DFT results

| crystal | symmetry | system | method | mean atomic volume [Å³/atom] | measured |
|---|---|---|---|---|---|
| CrB-type NbB | Cmcm | +1.5% biaxial strain in the (010) plane | PET-OMat-S (machine-learned potential) | 11.8 | unstrained NbB (Cmcm): volume 11.39 Å³/atom (diffraction) |
| AlRuY | P$\bar{6}$2m, no. 189 | - | TM | 18.6 | - |
| zircon-type hafnium silicate | - | - | DFT-r2SCAN | 10.8 | volume 10.73 Å³/atom (diffraction) |
| SnGe$_6$C | R3m, no. 160 | - | GFN1-xTB (tight binding) | 21.8 | - |
| Sn$_2$GaFe$_3$ | P6/mmm, no. 191 | - | HSE12 | 18.1 | - |
| CaPbTe2 | Cmmm | - | r²SCANh+SOC | 33.6 | - |
| hexagonal gallium nitride | - | +2% equibiaxial strain in (10$\bar{1}$0) | DFT-HSE06 | 11.7 | unstrained GaN (P63mc): volume 11.52 Å³/atom (diffraction) |
| K2CaSn2S4 | C2/m | - | DFT-PBEsol | 30.0 | - |